## C8H18N2Se4 [#12]
vdW-DF-C09 results
calculated lowest direct bandgap: 1.689 eV

## ordered Cd0.25Hg0.75Te [#121], biaxially strained by +2% in the (100) plane
HISS+SOC results
mean atomic volume: 34.8 Å^3/atom

## ZnO [#156], biaxially strained by +2.4% in the (0001) plane
BLYP results
calculated lowest direct bandgap: 0.844 eV
observed: unstrained ZnO (P63mc): band gap = 3.4 eV

## ZnIn4As4S [R3m]
HSE06 hybrid DFT results
ρ_calc: 5.279 g/cc
mean nearest-neighbour distance: 2.554 Å
cell length a: 4.252 Å
unit-cell edge length c: 51.62 Å
avg. NN distance at the In site (4 neighbors): 2.614 Å